ordered TaAs$_{0.5}$P$_{0.5}$(010) slab in Imm2, 10.2 Å thick film
functional: DFT-PBEsol
mean nearest-neighbor separation: 2.515 angstrom
slab thickness between the outermost nuclei: 8.840 angstrom
shortest interatomic distance d$_{min}$: 2.460 angstrom

Pt2GeSi in Pmc21
functional: DFT-PBE
a-axis lattice constant: 3.700 angstrom
lattice parameter b: 6.081 angstrom
c-axis lattice parameter: 5.742 angstrom
ρ$_{calc}$: 12.62 g/cm^3
mean nearest-neighbor separation: 2.450 angstrom
shortest interatomic distance d$_{min}$: 2.405 angstrom

B2 PdCu in Pm-3m, (110) surface, 18.8 Å film
functional: DFT (LDA)
WF: 5.46 eV

cubic BaSnO$_{3}$
functional: DFT (LDA)
B$_{0}$: 167 GPa
measured: bulk modulus 178 GPa (cubic perovskite, powder, high-pressure x-ray diffraction)

face-centered cubic Zr(001) slab, 8.9 Å thick film
functional: WC
WF: 3.97 eV
measured: Zr (phase not stated): work function 4.12 eV (Richardson value, thermionic emission)

antifluorite Rh$_{2}$As, neutral rhodium interstitial (Rh$_{\mathrm{i}}$), As-rich environment, 24 atoms per supercell
functional: optB88-vdW
remark: doubtful: it includes the strain energy of another functional's geometry
E$_{form}$: 3.29 eV

ordered Pt$_{3}$Si$_{0.5}$Ge$_{1.5}$ in C2/m
functional: DFT-PBEsol
ρ$_{calc}$: 15.01 g/cm^3
mean nearest-neighbor separation: 2.549 angstrom
a-axis lattice constant: 12.24 angstrom
lattice parameter b: 3.348 angstrom
c-axis lattice parameter: 7.645 angstrom
interaxial angle β in the conventional cell: 90.25 °

CuCrS2 in R3m, neutral Cr vacancy, under +3% of biaxial strain in the (0001) plane, 28-atom cell, from the pure elements
functional: DFT (LDA)
E$_{form}$: 1.71 eV

InF$_{3}$(11$\bar{2}$0) slab in R$\bar{3}$c, 10.8 Å thick film
functional: r²SCAN+D4
remark: doubtful: it includes the strain energy of another functional's geometry
surface energy: 0.91 J m⁻²

Te in P3$_{1}$21
functional: DFT-PBEsol
V/N: 32.0 Å3/atom
measured: volume 33.99 Å³/atom (diffraction)

ordered Ta$_{0.5}$Nb$_{0.5}$Al$_{3}$ in P4/mmm, substitutional zinc impurity at the aluminum site (Zn$_{\mathrm{Al}}$) (next to 8 Al and 4 Ta), x_Zn = 16.7%
functional: revTPSS
density of states within about 0.4 eV of the Fermi energy: 0.295 states/eV per atom

Cu5Ag3 in I4/mmm
functional: DFT (LDA)
E$_{f}$: 0.11 eV/atom

YRu$_{2}$Si$_{2}$ in I4/mmm, neutral ruthenium on the yttrium site (Ru$_{\mathrm{Y}}$), 25-atom supercell
functional: DFT-r2SCAN
mean outward relaxation of the nearest neighbours around the defect: -0.006 angstrom
maximum atomic displacement in the host lattice: 0.083 angstrom

ordered CoGe$_{0.5}$Si$_{0.5}$(100) slab in P2$_{1}$, 13.6 Å thick film
functional: DFT-PBEsol
WF: 4.60 eV

Li2O in Fm-3m, (311) surface, 12.6 Å film
functional: DFT-PBE
electron affinity: 1.54 eV

PtPdRu2Ni2Si3 in Amm2
functional: DFT-PBE
V/N: 13.2 Å3/atom